DFT results

Task: estimate the r2SCAN meta-GGA result for MnZrSi<sub>2</sub> (#71).
Answer: volume 15 Å³ per atom
When it is measured, the volume is 14.72 Å³/atom (diffraction).

Task: estimate the GGA-PBE result for MgPSe<sub>3</sub> (#148).
Answer: formation energy -0.6 eV per atom

Task: estimate the r2SCAN meta-GGA result for AcPtGe2 (Cmcm).
Answer: computed band gap 0.0 eV

Task: estimate the r2SCAN meta-GGA result for HgBa<sub>2</sub>H<sub>6</sub> (#225).
Answer: volume 15 Å³ per atom

Q: What does GGA-PBE give for RuNdSi (#129)?
A: The density is 7.29 g/cm³, the energy above competing phases is -35 meV/atom and the states at Fermi level is 0.70 per eV per atom.

Q: What does PBEsol+DMFT at 600 K with a fixed double counting give for Fe<sub>2</sub>Gd<sub>2</sub>SiC (#71)?
A: The magnetic ions' share of the states at the poorer edge of the gap by DMFT, taken as 0 if there is no gap or a wide band sets it is 0.0 %.

Task: estimate the r2SCAN meta-GGA result for stibivanite (VSb2O5) (C2/c).
Answer: largest atomic moment 0.67 μB, magnetisation 0.00 T and lead of parallel spins over the best other order -6 meV per magnetic atom

Q: What does r2SCAN meta-GGA give for CoNiLi<sub>2</sub>O<sub>4</sub> (#74) (remark: the magnetic order is undecided)?
A: The magnetic moment is 0.1 μB per atom.